| compound | space group | system | theory | remark | result | measured |
|---|---|---|---|---|---|---|
| MgMnVP2O8F2 | P-1, triclinic | neutral missing O atom (Va_O) (site 4 of 4), 30-atom supercell | CAM-B3LYP | doubtful | calculated largest energy gap near the Fermi level 2.961 eV | - |
| scandium vanadate | C2/c, monoclinic | - | DD-RSH-CAM | - | calculated largest energy gap near the Fermi level 4.864 eV; calculated occupied-unoccupied gap 4.864 eV | ScVO4 (I41/amd): optical gap = 3.49 eV (77 K, lowest band of the luminescence excitation spectrum) |